Simulation summary

Compound  Symmetry  System  Functional  Result  experiment
FeRhCu  P4/nmm, #129  -  DFT (PBEsol)  volume 12.1 Å³/atom  -
TiCu₅  F4̄3m, #216  +0.5% uniaxial deformation along [110]  BEEF-vdW  density of states within about 0.2 eV of the Fermi level 0.713 states/eV per atom; energy relative to the unstrained cell 0.142 meV/atom; uniaxial stress, positive in tension 0.784 GPa  -
Au₃Ag₄Co₂In₃  P3m1, #156  -  DFT (r2SCAN)  largest spin moment on one atom 1.927 μB  -
ordered Ta₀.₅Nb₀.₅Zn₂Tl  P4/mmm, #123  -  DFT (r2SCAN)  theoretical band gap 0.00 eV  -
ZrTi₂Pt₂NiGe₃  P1, #1  P1-ordered, unlike-pair fraction 50%  PET-OMat-S+D3(BJ) (machine-learned potential)  volume 17.1 Å³/atom  -
Sn5C4O  Immm  -  DFT (r2SCAN)  elastic Debye temperature 473.5 K  -
Sc₄RuAu₂Ga  R3̄m, #166  -  DFT (r2SCAN)  volume 18.5 Å³/atom  -
C5H12N2S  P21/c  at 1 GPa  r2SCAN+D4  theoretical band gap 4.18 eV  -
Ga₅B₃N₇P  P3m1, #156  -  rev-vdW-DF2  theoretical band gap 0.00 eV  -
Ga2Al2NAs3  P-4m2  +0.75% biaxial strain in the (001) plane  GAM  theoretical smallest direct gap 0.635 eV  -
ZnMg₅Se₄Te₂  P3m1, #156  -  hybrid DFT (HSE06)  theoretical smallest direct gap 1.770 eV; hole mass (harmonic mean over directions) 0.509 m_e  -
B11 TiAu  -  -  DFT (PBEsol)  volume 16.4 Å³/atom  TiAu (Pm-3m): volume 17.23 Å³/atom (diffraction)
CdMoF₆  P6₃/mmc, #194  -  PET-OMat-S (machine-learned potential)  volume 16.5 Å³/atom  -
MnFe3CoNi3  Imm2  on the lattice of MnFe3PtNi3  optPBE-vdW  theoretical band gap 0.00 eV  -
BaSi₇P₁₀  P1, #1  -  SCAN  mean electron mass 0.35 m_e  -
Cu₂ZrO₃  P2₁/m, #11  -  r2SCAN+D3(BJ)  density 5.963 g/cm³; mean distance to the nearest neighbour 1.890 Å; lattice constant a 6.123 Å; lattice constant b 3.239 Å; lattice constant c 7.624 Å; β of the conventional cell 101.2 °  -
CuFeBr₂I₂  P1, #1  -1% (010) biaxial strain  DFT (r2SCAN)  largest spin moment on one atom 3.724 μB; energy relative to the unstrained cell 0.494 meV/atom; mean in-plane stress, positive in tension -0.235 GPa  -
CoAl3  P63/mmc  +2.25% uniaxial strain along [0001]  hybrid DFT (HSE06)  volume 13.9 Å³/atom  -
FePt₂Pd₆  C2/m, #12  -  DFT (r2SCAN)  mean distance from the Pd site to its 12 nearest neighbours 2.750 Å  -
Ti₃WCoAl₅  P4mm, #99  -  DFT (r2SCAN)  energy of formation -0.36 eV/atom  -
Pt₅Pd₂Zn  I4/mmm, #139  -1.2% (100) biaxial strain  DFT (r2SCAN)  volume 14.8 Å³/atom  -
B20 CoGe  P213  -3.6% biaxial strain in the (001) plane, other dimensions held  PET-OMat-S (machine-learned potential)  energy relative to the unstrained cell 39.66 meV/atom; mean in-plane stress, positive in tension -15.91 GPa  -
Zr₃ZnIn₂  P4/mmm, #123  -  DFT (PBEsol)  lowest optical phonon at the zone centre (negative if imaginary) 75.73 cm⁻¹  -
ordered CuAl₀.₅Ga₀.₅S₀.₅Se₁.₅  P1, #1  -  PET-MAD-S 1.6 (machine-learned potential)  energy of formation -0.71 eV/atom  -
15R-zinc(II) sulfide  -  -1.5% uniaxial deformation along [0001]  vdW-DF-C09  mean electron mass 0.16 m_e  unstrained ZnS (phase not stated): electron mass 0.28 m_e (at Γ)
Au₃BiTe₄  C2/m, #12  -  DFT (r2SCAN)  density of states within about 0.2 eV of the Fermi level 0.309 states/eV per atom  -
ordered Mg₀.₅Zn₀.₅MoO₄  P2, #3  +1.5% shear deformation between [010] and [001]  DFT (PBEsol)  theoretical band gap 2.38 eV  -
MgNi₅  Cmmm, #65  -  DFT (PBEsol)  lattice constant a 3.558 Å; lattice constant b 10.68 Å; lattice constant c 3.532 Å; density 7.864 g/cm³; mean distance to the nearest neighbour 2.446 Å  -
Mg₃La₃NiPd₂  P6̄2m, #189  +2% (101̄0) biaxial strain  TASK  theoretical band gap 0.00 eV  -
D022 NbPd₃  I4/mmm, #139  pressure: 8 GPa  hybrid DFT (HSE06)  theoretical band gap 0.00 eV  -
ordered Au₄AgIn₀.₅Ga₀.₅  P2/m, #10  -  HISS  density of states within about 0.4 eV of the Fermi level 0.234 states/eV per atom  -
Sr₃Ag₂Zn₂Sb₄  P3̄m1, #164  -  DFT (LDA)  density of states within about 0.4 eV of the Fermi level 0.112 states/eV per atom  -